First-principles data

wurtzite zinc sulfide by r²SCAN -> ρ$_{calc}$ 4.13 g/cm^3, energy relative to competing phases -598 meV atom⁻¹, E$_{coh}$ per atom 3.18 eV/atom [observed: density 4.09 g/cm³ (wurtzite 2H, X-ray density); ZnS (sphalerite, F-43m): cohesive energy 3.17 eV per atom]
cubic Ta$_4$Fe$_2$N [Fd$\bar{3}$m] by r²SCAN -> ΔH$_f$ -0.53 eV/atom
beta-Mn-type Mo$_3$Al$_2$C, (110) face by r²SCAN -> γ$_{surf}$ 2.23 J/m2
triclinic Ag$_6$Mo$_{10}$O$_{33}$ [P$\bar{1}$] by r²SCAN -> net magnetization 0.00 μ_B/atom
monoclinic Zr$_3$Mo$_8$SiO$_{32}$ [C2], (201) face by r²SCAN -> γ$_{surf}$ 0.57 J/m2
orthorhombic Ca$_3$AlSb$_3$ [Pnma] by HSE06 with spin-orbit coupling -> SOC-included electronic gap at the HSE06 level 0.55 eV, signed inversion gap at the HSE06 level (positive if normal, negative if inverted) 1.02 eV
OsS2 [Pnnm], (100) surface by r²SCAN -> γ$_{surf}$ 1.66 J/m2
monoclinic Hf$_2$Mo$_2$C$_3$ [C2/m] by r²SCAN -> rigidity modulus 129 GPa, E 325 GPa
orthorhombic CoPdGe$_2$ [Pmc2$_1$] by r²SCAN -> theoretical band gap 0.00 eV
cubic Al$_4$SbAs$_3$ [P$\bar{4}$3m] by PBEsol -> bulk modulus K 66 GPa
grossite calcium dialuminate by derived from HSE06, and from the study of self-trapping (r²SCAN, with the carrier's self-interaction removed), with any spin-orbit correction -> theoretical energy gap, corrected for any spin-orbit coupling, minus the depth of the self-trapped hole (STH) state measured from the VBM 3.31 eV
orthorhombic Mn$_2$CoGe [Imm2], (112) face by r²SCAN -> energy of oxygen adsorption with the regularized-restored SCAN (r²SCAN) functional -0.88 eV, energy of carbon adsorption with the regularized-restored SCAN (r²SCAN) functional 2.48 eV, r²SCAN adsorption energy difference ΔE_C* − ΔE_O* 3.364 eV
triclinic MgVO$_3$ [P$\bar{1}$] by r²SCAN+U -> ρ$_{calc}$ 4.09 g/cm^3, energy relative to competing phases 21 meV atom⁻¹
Ba4Ge2Te5Se3 [P1] by r²SCAN+rVV10 -> ρ$_{calc}$ 5.32 g/cm^3, energy relative to competing phases 14 meV atom⁻¹, E$_{coh}$ per atom 4.07 eV/atom
orthorhombic BiAuO$_3$ [Pnma] by r²SCAN+rVV10 -> bulk modulus K 67 GPa
η-AuSn$_4$ [Ccce] by r²SCAN -> V/N 25.5 Å^3/atom [observed: AuSn4 (Aea2): volume 24.84 Å³/atom (diffraction)]
orthorhombic ErNiGeSi$_2$ [Cmmm] by r²SCAN -> V/N 16.4 Å^3/atom
hexagonal YZnAl [P6$_3$/mmc] by r²SCAN -> ΔH$_f$ -0.51 eV/atom
MgIn2Ge3Te2 [C2] by r²SCAN -> net magnetization 0.00 μ_B/atom
monoclinic Ag$_2$CdSiS$_4$ [Pc] by G0W0 from r²SCAN -> theoretical E$_g$ (G0W0) 2.73 eV [observed: Ag2CdSiS4 (Pmn21): band gap 2.56 eV (powder, diffuse reflectance)]
orthorhombic TiTa$_2$C$_3$ [Immm] by PBEsol -> V/N 10.6 Å^3/atom
hexagonal ThNiAl [P$\bar{6}$2m] by r²SCAN -> ΔH$_f$ -0.60 eV/atom
tetragonal La$_2$MoO$_5$ [P4/m], (201) face by r²SCAN+U -> anion-site hydrogen adsorption energy ΔE$_{ads}$ -0.65 eV
OsSbTe [P21/c] by r²SCAN+rVV10 -> ρ$_{calc}$ 10.85 g/cm^3, energy relative to competing phases -13 meV atom⁻¹, E$_{coh}$ per atom 4.71 eV/atom [observed: density 10.96 g/cm³ (arsenopyrite type, 298 K, X-ray density)]